| Compound | Symmetry | System | Theory | Result | lab value |
|---|---|---|---|---|---|
| D019 PtCo3 | P63/mmc, No. 194 | - | r2SCAN, harmonic | lowest optical phonon at Γ (negative if imaginary) by r2SCAN 93 cm⁻¹; highest phonon at Γ without the LO shift by r2SCAN 264 cm⁻¹; lowest phonon among the waves that double the cell (negative if imaginary) by r2SCAN 67 cm⁻¹; most imaginary phonon (negative, or 0 if there is none) by r2SCAN 0 cm⁻¹; top of the phonon spectrum by r2SCAN 278 cm⁻¹; mean phonon frequency by r2SCAN 190 cm⁻¹ | - |
| V7Ge | Pm-3 | - | r2SCAN, harmonic | lowest optical phonon at Γ (negative if imaginary) by r2SCAN 145 cm⁻¹; highest phonon at Γ without the LO shift by r2SCAN 323 cm⁻¹; lowest phonon among the waves that double the cell (negative if imaginary) by r2SCAN 88 cm⁻¹; most imaginary phonon (negative, or 0 if there is none) by r2SCAN 0 cm⁻¹; top of the phonon spectrum by r2SCAN 323 cm⁻¹; mean phonon frequency by r2SCAN 221 cm⁻¹ | - |
| Hg3La | P63/mmc, No. 194 | - | r2SCAN, harmonic | lowest optical phonon at Γ (negative if imaginary) by r2SCAN -6 cm⁻¹; highest phonon at Γ without the LO shift by r2SCAN 120 cm⁻¹; lowest phonon among the waves that double the cell (negative if imaginary) by r2SCAN 20 cm⁻¹; most imaginary phonon (negative, or 0 if there is none) by r2SCAN -6 cm⁻¹; top of the phonon spectrum by r2SCAN 120 cm⁻¹ | - |
| WSrN3 | C2/m, No. 12 | - | r2SCAN, harmonic | lowest optical phonon at Γ (negative if imaginary) by r2SCAN 77 cm⁻¹; highest phonon at Γ without the LO shift by r2SCAN 1231 cm⁻¹; lowest phonon among the waves that double the cell (negative if imaginary) by r2SCAN -92 cm⁻¹; most imaginary phonon (negative, or 0 if there is none) by r2SCAN -92 cm⁻¹; top of the phonon spectrum by r2SCAN 1263 cm⁻¹ | - |
| NaCl | P63/mmc, No. 194 | - | r2SCAN, harmonic | lowest optical phonon at Γ (negative if imaginary) by r2SCAN 87 cm⁻¹; highest phonon at Γ without the LO shift by r2SCAN 200 cm⁻¹; lowest phonon among the waves that double the cell (negative if imaginary) by r2SCAN 21 cm⁻¹; most imaginary phonon (negative, or 0 if there is none) by r2SCAN 0 cm⁻¹; top of the phonon spectrum by r2SCAN 260 cm⁻¹; mean phonon frequency by r2SCAN 147 cm⁻¹ | NaCl (Fm-3m): highest zone-centre phonon = 164 cm⁻¹ (film, far-infrared transmission) |
| In2CdSiAs4 | I-42m, No. 121 | - | r2SCAN, harmonic | lowest optical phonon at Γ (negative if imaginary) by r2SCAN 52 cm⁻¹; highest phonon at Γ without the LO shift by r2SCAN 372 cm⁻¹; lowest phonon among the waves that double the cell (negative if imaginary) by r2SCAN 44 cm⁻¹; most imaginary phonon (negative, or 0 if there is none) by r2SCAN 0 cm⁻¹; top of the phonon spectrum by r2SCAN 389 cm⁻¹; mean phonon frequency by r2SCAN 170 cm⁻¹ | - |
| SnFe3Ge2 | P6/mmm, No. 191 | - | r2SCAN, harmonic | lowest optical phonon at Γ (negative if imaginary) by r2SCAN 85 cm⁻¹; highest phonon at Γ without the LO shift by r2SCAN 291 cm⁻¹; lowest phonon among the waves that double the cell (negative if imaginary) by r2SCAN 50 cm⁻¹; most imaginary phonon (negative, or 0 if there is none) by r2SCAN 0 cm⁻¹; top of the phonon spectrum by r2SCAN 291 cm⁻¹; mean phonon frequency by r2SCAN 177 cm⁻¹ | - |
| Lu2PbS4 | Pnma, No. 62 | element: Pb | r2SCAN, harmonic | lowest optical phonon at Γ (negative if imaginary) by r2SCAN 17 cm⁻¹; highest phonon at Γ without the LO shift by r2SCAN 342 cm⁻¹; lowest phonon among the waves that double the cell (negative if imaginary) by r2SCAN 15 cm⁻¹; most imaginary phonon (negative, or 0 if there is none) by r2SCAN 0 cm⁻¹; top of the phonon spectrum by r2SCAN 345 cm⁻¹; mean phonon frequency by r2SCAN 165 cm⁻¹ | - |
| Pt2LaSi2 | P4/nmm, No. 129 | - | r2SCAN, harmonic | lowest optical phonon at Γ (negative if imaginary) by r2SCAN 56 cm⁻¹; highest phonon at Γ without the LO shift by r2SCAN 342 cm⁻¹; lowest phonon among the waves that double the cell (negative if imaginary) by r2SCAN 26 cm⁻¹; most imaginary phonon (negative, or 0 if there is none) by r2SCAN -30 cm⁻¹; top of the phonon spectrum by r2SCAN 351 cm⁻¹ | - |
| ε-TiH2 | - | - | r2SCAN, harmonic | lowest optical phonon at Γ (negative if imaginary) by r2SCAN 1086 cm⁻¹; highest phonon at Γ without the LO shift by r2SCAN 1406 cm⁻¹; lowest phonon among the waves that double the cell (negative if imaginary) by r2SCAN 176 cm⁻¹; most imaginary phonon (negative, or 0 if there is none) by r2SCAN 0 cm⁻¹; top of the phonon spectrum by r2SCAN 1425 cm⁻¹; mean phonon frequency by r2SCAN 915 cm⁻¹ | - |
| Zr2Y3N4 | C2/m, No. 12 | - | r2SCAN, harmonic | lowest optical phonon at Γ (negative if imaginary) by r2SCAN 140 cm⁻¹; highest phonon at Γ without the LO shift by r2SCAN 527 cm⁻¹; lowest phonon among the waves that double the cell (negative if imaginary) by r2SCAN 79 cm⁻¹; most imaginary phonon (negative, or 0 if there is none) by r2SCAN 0 cm⁻¹; top of the phonon spectrum by r2SCAN 530 cm⁻¹; mean phonon frequency by r2SCAN 293 cm⁻¹ | - |
| CaSb2F8 | C2, No. 5 | - | r2SCAN+rVV10, harmonic | lowest optical phonon at Γ (negative if imaginary) by r2SCAN 27 cm⁻¹; highest phonon at Γ without the LO shift by r2SCAN 563 cm⁻¹; lowest phonon among the waves that double the cell (negative if imaginary) by r2SCAN -15 cm⁻¹; most imaginary phonon (negative, or 0 if there is none) by r2SCAN -38 cm⁻¹; top of the phonon spectrum by r2SCAN 597 cm⁻¹ | - |
| Fe3Ni13 | P4/mmm | - | r2SCAN, harmonic | lowest optical phonon at Γ (negative if imaginary) by r2SCAN 91 cm⁻¹; highest phonon at Γ without the LO shift by r2SCAN 297 cm⁻¹; lowest phonon among the waves that double the cell (negative if imaginary) by r2SCAN 47 cm⁻¹; most imaginary phonon (negative, or 0 if there is none) by r2SCAN 0 cm⁻¹; top of the phonon spectrum by r2SCAN 307 cm⁻¹; mean phonon frequency by r2SCAN 211 cm⁻¹ | - |
| SbSe2 | C2/m, No. 12 | - | r2SCAN+rVV10, harmonic | lowest optical phonon at Γ (negative if imaginary) by r2SCAN 22 cm⁻¹; highest phonon at Γ without the LO shift by r2SCAN 261 cm⁻¹; lowest phonon among the waves that double the cell (negative if imaginary) by r2SCAN 12 cm⁻¹; most imaginary phonon (negative, or 0 if there is none) by r2SCAN 0 cm⁻¹; top of the phonon spectrum by r2SCAN 261 cm⁻¹; mean phonon frequency by r2SCAN 122 cm⁻¹ | - |
| MoTi4C4N | P63/mmc, No. 194 | - | r2SCAN, harmonic | lowest optical phonon at Γ (negative if imaginary) by r2SCAN 73 cm⁻¹; highest phonon at Γ without the LO shift by r2SCAN 742 cm⁻¹; lowest phonon among the waves that double the cell (negative if imaginary) by r2SCAN 39 cm⁻¹; most imaginary phonon (negative, or 0 if there is none) by r2SCAN 0 cm⁻¹; top of the phonon spectrum by r2SCAN 742 cm⁻¹; mean phonon frequency by r2SCAN 435 cm⁻¹ | - |
| Sc7GeS5 | Cmcm, No. 63 | - | r2SCAN, harmonic | lowest optical phonon at Γ (negative if imaginary) by r2SCAN 46 cm⁻¹; highest phonon at Γ without the LO shift by r2SCAN 383 cm⁻¹; lowest phonon among the waves that double the cell (negative if imaginary) by r2SCAN 27 cm⁻¹; most imaginary phonon (negative, or 0 if there is none) by r2SCAN 0 cm⁻¹; top of the phonon spectrum by r2SCAN 383 cm⁻¹; mean phonon frequency by r2SCAN 219 cm⁻¹ | - |